When unstrained InSb (zincblende, F-43m) is measured, the highest zone-centre phonon is 179.6 cm⁻¹ (300 K, polarized micro-Raman). We ran PET-OMat-S (machine-learned potential) on wurtzite InSb (under biaxial strain of +1% in the (11-20) plane) (remark: without LO-TO splitting) and found that its highest Γ-point phonon frequency is 161 cm^-1.
When the cobalt germanide CoGe (Pm-3m) is calculated with revPBE (remark: without LO-TO splitting), the highest Γ-point phonon frequency is 164 cm^-1.
We ran MACE-MPA-0 (machine-learned potential) on BaLi9Co2 (P6/mmm) (remark: without LO-TO splitting) and found that its highest Γ-point phonon frequency is 338 cm^-1.
We ran GGA-PBE on GaInPSb (Pmm2) (under biaxial strain of -2.4% in the (100) plane) (remark: without LO-TO splitting) and found that its highest Γ-point phonon frequency is 300 cm^-1.